compound & symmetry & system & functional & remark & result & experiment \\
\hline
InGaZnO$_{4}$ (indium gallium zinc oxide) & #160 & +1% isotropic strain within the (10$\bar{1}$0) plane & DFT-r2SCAN & - & average electron effective mass 0.22 m_e & unstrained InGaZnO4 (R-3m): electron mass = 0.2 m_e (Seebeck coefficient against carrier density) \\
CFN & Imm2 & at 2 GPa & r2SCAN+D3(BJ) & doubtful & hole effective mass m$_{h}$* harmonically averaged over directions 2.668 m_e & - \\
InSc$_{2}$Se & #160 & - & optB86b-vdW & doubtful: it includes the strain energy of another functional's geometry & formation enthalpy -0.99 eV per atom & - \\
cubic CdIn$_{2}$S$_{4}$ & - & - & revTPSS & - & average electron effective mass 0.12 m_e & electron mass = 0.19 m_e (single crystal, density-of-states mass from Seebeck and Hall measurements) \\
HfS$_{6}$TaZr & #146 & - & optB88-vdW & - & formation enthalpy -1.64 eV per atom & - \\
CsIO3 & R3m & -2.4% biaxial strain in the (0001) plane & DFT-PBEsol & doubtful: two programs disagree under PBEsol & average electron effective mass 0.45 m_e & - \\
ScPd6Pb2 & P-62m & - & DFT (LDA) & - & electronic density of states near the Fermi level (within about 0.2 eV) 0.302 states/eV per atom & - \\
Ga$_{4}$O$_{8}$Ti & #12 & external pressure of 4 GPa & DFT-PBEsol & - & average electron effective mass 0.93 m_e & - \\
thiourea (CH4N2S) & Pnma & +1.2% uniaxial strain along [001] & r2SCAN+D3(BJ) & - & energy difference ΔE with respect to the unstrained lattice 0.094 meV/atom; uniaxial stress σ (positive in tension) 0.232 GPa & - \\
KPb$_{2}$Rb$_{3}$Sr$_{2}$ & #6 & - & AM05 & - & electronic density of states near the Fermi level (within about 0.2 eV) 0.566 states/eV per atom & - \\
BiOSbZn & #129 & - & MACE-MPA-0 (machine-learned potential) & - & bulk elastic modulus 75 GPa & - \\
MnPd$_{5}$ & #38 & under uniaxial strain of +1.5% in the [100] direction, other dimensions fixed & DFT-r2SCAN & - & electronic density of states near the Fermi level (within about 0.4 eV) 1.208 states/eV per atom; largest atomic spin magnetic moment 4.334 μ_B; energy difference ΔE with respect to the unstrained lattice 2.651 meV/atom; uniaxial stress σ (positive in tension) 3.538 GPa & - \\
In$_{3}$Mn$_{2}$ & #83 & - & PBEsol+SOC & not the ground state & electronic density of states near the Fermi level (within about 0.2 eV) 0.740 states/eV per atom; largest atomic spin magnetic moment 3.589 μ_B; maximum absolute m$_{orb}$ over all atomic sites 0.022 μ_B & - \\
AgAu$_{5}$In$_{4}$Sb$_{4}$ & #2 & +1% isotropic strain within the (100) plane & MACE-MPA-0 (machine-learned potential) & - & energy difference ΔE with respect to the unstrained lattice 0.894 meV/atom; mean biaxial stress (tension positive) 0.583 GPa & - \\
CaS$_{4}$Sr$_{3}$ & #123 & - & DFT-PBEsol & - & formation enthalpy -2.19 eV per atom & - \\
Na2Cd2GeSn & P-6m2 & - & PBEsol+SOC & - & formation enthalpy -0.09 eV per atom & - \\
GaPd$_{6}$W & #123 & -1% isotropic strain within the (100) plane & DFT-r2SCAN & - & mean atomic volume 14.7 Å^3/atom & - \\
S$_{2}$Se$_{2}$SnTi & #8 & -1.6% uniaxial deformation along [010] & rev-vdW-DF2 & - & calculated energy band gap 0.00 eV & - \\
KRbSe$_{5}$ & #8 & - & MACE-MPA-0 (machine-learned potential) & - & formation enthalpy -0.59 eV per atom & - \\
ZnPtBi2O8 & P2/m & - & PET-OMat-S (machine-learned potential) & without LO-TO splitting & highest-frequency Γ mode without LO–TO splitting 628 1/cm & - \\
KNb$_{3}$O$_{9}$Rb$_{2}$ & #156 & - & DFT-HSE06 & - & onset of the high-absorption region (α ≥ 10/μm) 5.032 eV; reflectance (589 nm) 12.71 %; n at 589 nm 2.108; extinction coefficient at 589 nm 0.000; n at 193 nm 2.524; extinction coefficient at 193 nm 1.260 & - \\
TaS$_{2}$ (tantalum disulphide) & #166 & - & RPA@r2SCAN & doubtful: it includes the strain energy of another functional's geometry & formation enthalpy -1.20 eV per atom & TaS2 (phase not stated): formation enthalpy = -84.6 kcal/mol (298 K) \\
CoFe & #51 & - & PBEsol+DMFT & not the ground state & calculated energy band gap 0.00 eV & CoFe (phase not stated): band gap = 0 eV (metallic, no gap) \\
CsNa2TaSe3S & Cm & - & LAK & - & calculated direct band gap 2.573 eV & - \\